At the MEAM (force field) level, Fe3CoNi8 in C2/m shows a V/N of 11.2 Å3/atom.

At the CHGNet 0.3.0 (machine-learned potential) level, WN in Pnma shows a V/N of 10.4 Å3/atom. In experiments on WN (P-6m2), the volume is 10.23 Å³/atom (diffraction).

According to SevenNet-0 (machine-learned potential), CuAl₆ in I4/mmm (-0.75% (001) biaxial strain) has a V/N of 15.6 Å3/atom.

At the r2SCAN level, Rh₈Al₅Ga₃ in R3 shows a V/N of 13.8 Å3/atom.

According to PBEsol, Sr2AgBi in Pm-3m has a V/N of 31.2 Å3/atom.

At the PBEsol level, L12 FePd3 in Pm-3m (spins alternating (110) planes) shows a V/N of 14.0 Å3/atom.

At the MACE-MPA-0 (machine-learned potential) level, Mg₂ZnSn₃O₆ in Cm shows a V/N of 17.1 Å3/atom.

According to PBEsol, K6GaBAs4 in C2 has a V/N of 33.1 Å3/atom.

At the r2SCAN level, NbV₃Co₄Si₄ in Pm shows a V/N of 12.1 Å3/atom.

At the AM05 level, CsOsF₆ in R3̄m (+0.5% strain applied along the [11̄00] axis) shows a V/N of 18.9 Å3/atom.

According to SG4, WIr₂Co in P4/mmm has a V/N of 13.4 Å3/atom.

At the r2SCAN level, RuTiTaO₆ in P4₂nm (-1% (001) biaxial strain) shows a V/N of 10.9 Å3/atom.

According to HSE06, SiO₂ in Cc (+0.75% (001) biaxial strain) has a V/N of 15.9 Å3/atom. In experiments on unstrained SiO2 (Cc), the volume is 14.74 Å³/atom (diffraction).

At the HSE06+D3 level, C₁₆H₁₁BrO in P2₁/c (at p = 0.5 GPa) shows a V/N of 10.1 Å3/atom. Measurements on C16H11BrO (P21/c) at ambient pressure find a volume of 10.64 Å³/atom (153 K, diffraction).

According to HSE06, CsNa₂P in Pmmn has a V/N of 31.9 Å3/atom.

At the Stillinger-Weber (force field) level, Zn₂HgSSe₂ in Cmc2₁ shows a V/N of 23.5 Å3/atom.

According to HSE06, Hf₃ZrO₈ in Cm has a V/N of 9.8 Å3/atom.

At the PBEsol level, Ba₂SrSn₂O₇ in I4/mmm shows a V/N of 15.0 Å3/atom.

At the MS-B86bl level, NaCaIrH₆ in P4/nmm shows a V/N of 11.1 Å3/atom.

At the PBEsol level, Ce₂N₂Cl₅ in Cmmm (at p = 1 GPa) shows a V/N of 25.1 Å3/atom.

At the PBEsol level, Rh3AgCu4 in P2/m shows a V/N of 12.9 Å3/atom.

At the HSE06 level, Ga₄NP₂As in Pmm2 shows a V/N of 18.3 Å3/atom.

According to HSE12s, Y₃CoTe in P2₁/m has a V/N of 26.2 Å3/atom.

According to PET-OMAD-S+D3(BJ) (machine-learned potential), TiS₂Br₂ in C2/m has a V/N of 21.5 Å3/atom.

According to PBEsol, CaMg₂AsSb in P3m1 has a V/N of 25.4 Å3/atom.

At the PBEsol level, Ni₅Ag₄ in I4/mmm shows a V/N of 13.1 Å3/atom.

According to r2SCAN, Ru₄Ni₃ in I4/mmm has a V/N of 12.4 Å3/atom.

At the EAM (force field) level, FePt₂Ni in P4/mmm (+0.5% strain applied along the [100] axis) shows a V/N of 12.7 Å3/atom.

At the CHGNet 0.3.0 (machine-learned potential) level, tetragonal AgInS₂ shows a V/N of 25.3 Å3/atom. Measurements on it find a volume of 24.16 Å³/atom (diffraction).

At the MACE-MPA-0 (machine-learned potential) level, Mg₂Zn₃O₅ in Imm2 shows a V/N of 12.3 Å3/atom.

At the HSE06 level, perovskite LaNiO₃ in R3̄c (+2.4% strain applied along the [11̄00] axis) shows a V/N of 11.1 Å3/atom. Experimentally, unstrained LaNiO3 (R-3c) has a volume of 11.25 Å³/atom (diffraction).

At the HSE06 level, Ca₂TeSe₂ in I4/mmm shows a V/N of 27.8 Å3/atom.